* TaW5N6 (Pm), -0.8% biaxial strain in the (001) plane: r2SCAN lattice constant a 5.723 Å, lattice constant b 2.848 Å, lattice constant c 7.678 Å, density 15.97 g/cm³, mean distance to the nearest neighbour 2.176 Å, shortest distance from W to its first shell of neighbours 2.155 Å
* EuTe (#225), +2% strain applied along the [111] axis: r2SCAN+D4 net moment 3.5 μB/atom
* BaSrNb$_{2}$O$_{6}$ (#123), (001) biaxial strain, ε = -1.5%: PBE density of states at the Fermi level 0.256 states/eV per atom
* HgTiCO (#156), lattice fixed to that of HgZrCO: PBEsol mean distance to the nearest neighbour 1.963 Å, mean distance from the Ti site to its 4 nearest neighbours 2.062 Å
* PtAu (R-3m): PBEsol density of states within about 0.2 eV of the Fermi level 0.577 states/eV per atom, mean Fermi velocity 6.560 10⁵ m/s, energy relative to the Pm structure -35.15 meV/atom
* ordered W$_{0.25}$Mo$_{0.75}$O$_{3}$ (#6), -1% strain applied along the [100] axis: rVV10 calculated smallest direct gap 2.132 eV
* ZrSiC2 (P63mc): HSE06@PBE calculated smallest direct gap 1.704 eV
* Pb$_{3}$SSe$_{2}$ (#12), biaxially strained by +3.6% in the (001) plane, cell otherwise fixed: HSEsol calculated band gap 0.8 eV
* L21 Ni$_{2}$MnGe: AM05 density of states within about 0.2 eV of the Fermi level 0.675 states/eV per atom, mean Fermi velocity 4.038 10⁵ m/s, spin polarisation near the Fermi level -23.22 %, largest spin moment on one atom 3.370 μB
* lithium niobate-type FeTiO$_{3}$: PBEsol density of states within about 0.2 eV of the Fermi level 0.711 states/eV per atom
* FeCu$_{3}$ (#123), (001) biaxial strain, ε = +2.4%: r2SCAN+rVV10 (remark: doubtful: it includes the strain energy of another functional's geometry) energy relative to the unstrained cell 7.782 meV/atom
* Pb$_{2}$ZrHfO$_{6}$ (#25), (001) biaxial strain, ε = +2%: PBEsol calculated smallest direct gap 2.240 eV
* AuCuSn8 (C222), -1.6% uniaxial strain along [010]: vdW-DF-cx calculated band gap 0.0 eV
* Sn$_{2}$Si (#156): rSCAN volume 30 Å³/atom
* LuNi$_{2}$Si$_{2}$ (#139), lattice fixed to that of HfNi$_{2}$Si$_{2}$: PBE density of states within about 0.2 eV of the Fermi level 0.689 states/eV per atom, Drude plasma energy (mean over directions) 5.127 eV, Drude plasma energy (in the basal plane) 4.474 eV, Drude plasma energy (along c) 6.232 eV, resistivity times mean free path, ρλ (mean over directions) 8.901 10⁻¹⁶ Ω m², resistivity times mean free path, ρλ (in the basal plane) 10.88 10⁻¹⁶ Ω m²
* Th$_{3}$Ge$_{2}$ (#127): r2SCAN+SOC volume 27 Å³/atom; vs experimental value: volume 26.51 Å³/atom (diffraction)